According to PET-OMat-S (machine-learned potential), rhombohedral HgCd6Te7 in R3m, No. 160 has a G_Hill of 12.74 GPa, an aggregate Young's modulus Y (VRH) of 33.96 GPa, a C11 of 54.90 GPa, a C12 of 25.46 GPa, a C13 of 21.57 GPa and a C33 of 58.42 GPa.

At the PBEsol level, orthorhombic WSnO5 in Pmn21, No. 31 shows a CBM effective mass of 0.65 mₑ.

At the PBEsol level, TiNbSe4 in Cmmm shows a ρ of 5.665 g/cm^3, a mean distance to the closest neighbouring atom of 2.498 Å, an a of 8.763 Å, a cell length b of 8.878 Å, a c-axis length of 3.441 Å and a mean distance d_avg of the 3 nearest atoms from the Se site of 2.532 Å.

At the r2SCAN level, D03 triiron aluminide shows a magnetic moment of 1.83 μB per atom. In experiments on it, the saturation moment per atom is 1.3 μB.

At the PBE+D3 level, trigonal In2PAs in P3m1, No. 156 shows a minimum optical phonon frequency ω_min at the Γ point (imaginary modes negative) of 42.19 cm^-1.

According to PBEsol, tetragonal Pb2ZnMgSb4 in I-4, No. 82 (in the unit cell of MgZnGe2Sb4) has a computed electronic band gap of 0.00 eV.

At the AM05 level, orthorhombic Zn4CoTh in Cmcm, No. 63 shows an average DOS within approximately ±0.4 eV of the Fermi level of 0.694 states/eV per atom.

According to HSE06@PBE, monoclinic Zn3CdSe2Te2 in Pm, No. 6 has a computed electronic band gap of 1.46 eV.

According to PBE, monoclinic Pt8Ge3Si5 in Pm, No. 6 (+1% [100] uniaxial strain) has a V/N of 16.0 Å³ per atom.

At the PET-OMat-S (machine-learned potential) level, trigonal Ta2HfN3 in P-3m1, No. 164 shows a C44 of 162.3 GPa, an isotropic Poisson ratio (VRH) of 0.373, a longitudinal acoustic velocity (polycrystalline average) of 5.199 km/s, a polycrystalline shear wave velocity of 2.338 km/s and a Debye temperature from elastic wave velocities of 352.3 K.

At the PBE level, a nanosheet of BiSbS3 (biaxial in-plane strain ε = -1.6%) shows a strain-induced change in total energy of 4.487 meV per atom and an average in-plane stress (tensile positive) of -1.619 N/m.

According to SevenNet-l3i5 (machine-learned potential), Sc3InN4 in C2/m (at 6 GPa) has a V/N of 11.6 Å³ per atom.

According to PBEsol, BaSrZnO3 in Imm2 (at 3 GPa) has an a of 3.555 Å, a cell length b of 4.102 Å, a c-axis length of 12.92 Å, a ρ of 5.963 g/cm^3, a mean distance to the closest neighbouring atom of 2.183 Å and a mean distance d_avg of the 4 nearest atoms from the Zn site of 2.020 Å.

At the PBEsol level, Zn2SeTe in R3m shows a C13 of 33.27 GPa, a C33 of 104.4 GPa, a C44 of 22.56 GPa, an isotropic Poisson ratio (VRH) of 0.300, a longitudinal acoustic velocity (polycrystalline average) of 4.032 km/s and a polycrystalline shear wave velocity of 2.155 km/s.

At the MACE-MPA-0 (machine-learned potential) level, tetragonal Co2Ir2Ru in I4/mmm, No. 139 shows a G_Hill of 164.2 GPa, an aggregate Young's modulus Y (VRH) of 415.2 GPa, a C11 of 563.6 GPa, a C12 of 105.1 GPa, a C13 of 225.8 GPa and a C33 of 409.7 GPa.

At the B3LYP level, trigonal Sn3S4Se2 in P-3m1, No. 164 (+0.75% equibiaxial strain in (0001)) shows a computed electronic band gap of 1.92 eV.

According to PBEsol, BaPd2As2 in P4/mmm has a ρλ along the c-axis of 34.99 10⁻¹⁶ Ω m².

At the PBE level, rhombohedral NbCrCN in R3m, No. 160 shows an average DOS within approximately ±0.2 eV of the Fermi level of 0.352 states/eV per atom, an average Fermi velocity of 3.782 10⁵ m/s, a spin polarisation near the Fermi level of -4.53 % and a largest local magnetic moment (spin contribution) of 1.867 μB.

According to PET-OMat-S (machine-learned potential), orthorhombic HMnO2 in Cmcm, No. 63 has a V/N of 9.2 Å³ per atom. Measurements on HMnO2 (Pnma) find a volume of 8.72 Å³/atom (diffraction).

According to PBEsol, monoclinic InScYN3 in Cm, No. 8 (shear strain of +4.5% between the [001] and [010] directions) has a CBM effective mass of 0.36 mₑ.

At the r2SCAN level, BiSbSe3 in Cc (+2% biaxial strain in the (100) plane) shows a CBM effective mass of 0.34 mₑ.

According to GFN1-xTB (tight binding), orthorhombic AlGa5P6 in C222, No. 21 (+2.4% biaxial strain in (001), no Poisson relaxation) has a strain-induced change in total energy of 11.79 meV per atom and a ⟨σ∥⟩ (tension positive) of 3.341 GPa.

According to WC, tetragonal TaK3O8 in I-42m, No. 121 (-1.5% equibiaxial strain in (001)) has a CBM effective mass of 1.54 mₑ.

According to HSE06, tetragonal WHfTe8 in P422, No. 89 has a computed electronic band gap of 0.00 eV.